Calculations on hexagonal Ta2Zr3VN6 (P-6m2) with PET-OMat-S (machine-learned potential) (remark: without LO-TO splitting) yield a maximum zone-center phonon frequency (no LO-TO splitting) of 646 cm⁻¹.

With HISS, we obtain for hexagonal TiGe (P63/mmc) (remark: without LO-TO splitting) a maximum zone-center phonon frequency (no LO-TO splitting) of 326 cm⁻¹.

Calculations on orthorhombic BaIn2 (Imma) (+1.5% biaxial strain in the (001) plane) with DFT (r2SCAN) (remark: without LO-TO splitting) yield a maximum zone-center phonon frequency (no LO-TO splitting) of 136 cm⁻¹.

With DFT (LDA), we obtain for BeSe (P4/nmm) (+0.5% uniaxial strain along [100]) (remark: without LO-TO splitting) a maximum zone-center phonon frequency (no LO-TO splitting) of 619 cm⁻¹. Experiment gives BeSe (F-43m) a highest zone-centre phonon of 501 cm⁻¹ (film, Raman scattering).

With DFT (r2SCAN), we obtain for Ga3Al2BP6 (P3m1) (remark: without LO-TO splitting) a maximum zone-center phonon frequency (no LO-TO splitting) of 725 cm⁻¹.

Calculations on orthorhombic Sr3ZnO4 (Cmmm) with DFT (PBEsol) (remark: without LO-TO splitting) yield a maximum zone-center phonon frequency (no LO-TO splitting) of 487 cm⁻¹.

Calculations on monoclinic CdSnS2 (C2/m) (+1.2% biaxial strain in the (001) plane) with DFT (r2SCAN) (remark: without LO-TO splitting) yield a maximum zone-center phonon frequency (no LO-TO splitting) of 244 cm⁻¹.

With hybrid DFT (HSE06), we obtain for trigonal CsNaMg2Sb2 (P-3m1) (remark: without LO-TO splitting) a maximum zone-center phonon frequency (no LO-TO splitting) of 254 cm⁻¹.